DFT results

HSE06@PBE run on GeSe, two-dimensional crystal, +1.5% uniaxial strain along a shortest lattice vector finished: calculated smallest direct gap = 1.251 eV
HSE06@PBE run on KMgYN2 (P-4m2), at 3 GPa finished: calculated smallest direct gap = 2.840 eV
GGA-PBE run on MgZn2O3 (Cm) finished: calculated smallest direct gap = 1.408 eV; vs experiment: MgZn2O3 (alloy, P63mc): band gap 3.99 eV (film, optical transmission)
optB88-vdW run on GeSiO4 (Cmmm), +3% uniaxial strain along [010] finished: calculated smallest direct gap = 2.364 eV
HSE run on cubic Li3Sb finished: calculated smallest direct gap = 3.253 eV; vs experiment: Li3Sb (Fm-3m): smallest direct gap 3.1 eV (film, optical)
r²SCAN run on Sr2TiN2Br2 (I4/mmm) finished: calculated smallest direct gap = 0.745 eV
HSE06@PBE run on KLiTaNbO6 (R3) finished: calculated smallest direct gap = 5.995 eV
r²SCAN+rVV10 run on Pb3SeO6 (Cmcm), at 1.5 GPa finished: calculated smallest direct gap = 2.305 eV